r2SCAN+U gives the (0001) surface of LiNbO3-type FeInO3 (R3c) (remark: may be polar) a γ_surf of 1.39 J/m^2. In the lab, MnSe (Fm-3m) shows a formation enthalpy of -156 kJ/mol (give or take 0.054, at 298 K, by Knudsen effusion). HSE06 gives γ-MnSe an E_f of -1.07 eV atom⁻¹. r2SCAN gives a (102)-oriented surface of AgLa3 (P4/mmm) a γ_surf of 0.69 J/m^2. PBEsol gives Rh2W (Cmcm) a compression modulus of 319 GPa.